First-principles data

At the HSE06+D3 level, Hf2TiSe6 [P-31m, no. 162] shows a calculated bandgap of 0.70 eV.
At the HSE06 level, La4CoSb2 [Cmmm] shows a calculated bandgap of 0.00 eV.
According to r2SCAN, Fe3Co3Pd [I4mm] has a calculated bandgap of 0.00 eV.
At the r2SCAN level, Rb2InBiBr6 [R3, no. 146] shows a calculated bandgap of 1.69 eV.
According to LDA, a (11-20)-oriented Co2PdNi surface [P-6m2, no. 187] (film thickness 7.7 Å) has a calculated bandgap of 0.00 eV.
At the HISS level, Ba2MgAu6Si [R-3m, no. 166] shows a calculated bandgap of 0.00 eV.
At the r2SCAN level, a (010)-oriented NbRh surface [P21/m, no. 11] (film thickness 11.4 Å) shows a calculated bandgap of 0.00 eV. Experiment gives bulk NbRh (phase not stated) a band gap of 0 eV (a metal, no gap).
At the rVV10 level, SnO (tin monoxide) [Pca21, no. 29] shows a calculated bandgap of 1.67 eV. Measurements on SnO (P4/nmm) find a band gap of 0.7 eV.
According to r2SCAN, CaSb2O4 [C2/m, no. 12] (remark: doubtful: it relaxed to a cell whose proportions differ from the given one's by over 8%) has a calculated bandgap of 2.93 eV.
According to PBEsol, the (010) surface of MgHf3Pt2 [Pmc21] (8.0 Å film) has a calculated bandgap of 0.00 eV.
According to PBEsol, RbSnTe2S [P-1, no. 2] has a calculated bandgap of 0.49 eV.
According to HSEsol, a (010)-oriented CsK2CdF5 surface [Immm, no. 71] (film thickness 9.6 Å) has a calculated bandgap of 5.06 eV.
According to HSE06, the (001) surface of LiUN2 [I41/amd] (11.0 Å film) (remark: doubtful) has a calculated bandgap of 1.59 eV.
At the HSE06 level, a (11-20)-oriented Mg2Cd2S3Te surface [P3m1, no. 156] (film thickness 4.2 Å) shows a calculated bandgap of 3.56 eV.
At the r2SCAN+rVV10 level, a (110)-oriented WMo2Co2 surface [I4mm, no. 107] (film thickness 10.9 Å) shows a calculated bandgap of 0.00 eV.
At the HSE06 level, a (0001) film of RhPd (about 9 Å thick ({0001} on the underlying hexagonal axes), with Ni for the outermost Pd) shows a calculated bandgap of 0.00 eV.
At the B1WC level, ScTaO4 [Cmmm] shows a calculated bandgap of 3.96 eV.
According to HSE06, RbO2Cl [Cmcm] has a calculated bandgap of 4.45 eV.
According to r2SCAN+D3(BJ)-ATM, the (101) surface of Rh5Zn [P4/mmm] (10.5 Å film) has a calculated bandgap of 0.00 eV.
According to TM, the (001) surface of KAt [Fm-3m] (14.4 Å film) has a calculated bandgap of 3.33 eV.
According to PBEsol, Hf2ZnC [Cmcm, no. 63] has a calculated bandgap of 0.00 eV.
At the HSE03+SOC level, ordered LaP0.2As0.8 [Immm, no. 71] shows a calculated bandgap of 0.00 eV.
At the HSE06 level, Nb2Al3 [C2/m, no. 12] shows a calculated bandgap of 0.00 eV.
At the r2SCAN level, the (110) surface of LiScAuAl [F-43m] (6.8 Å film) shows a calculated bandgap of 0.00 eV.
According to HSE06, KAsF6 (potassium hexafluoroarsenate) [C2/m, no. 12] has a calculated bandgap of 8.30 eV.
According to SOGGA, Ti3Co2Cu [P4/mmm, no. 123] has a calculated bandgap of 0.00 eV.
According to HSEsol, an ultrathin sheet of PoHgSe2 [C2/m, no. 12] (number of layers: 1) has a calculated bandgap of 2.18 eV.
At the HSE06 level, a (11-20)-oriented ZrPtGe surface [P63mc, no. 186] (film thickness 4.3 Å) shows a calculated bandgap of 0.00 eV.
According to HSE06, Au3Cu2In [Cmmm, no. 65] has a calculated bandgap of 0.00 eV.
According to HSE06, V8Pt [I4/mmm, no. 139] has a calculated bandgap of 0.00 eV.
At the HSE06 level, rhombohedral chromium(III) chloride shows a calculated bandgap of 3.83 eV. Experimentally, it has an optical gap of 1.76 eV (single crystal, low-temperature absorbance).
According to HSE06, In6HgTe4 [P-1, no. 2] has a calculated bandgap of 0.00 eV.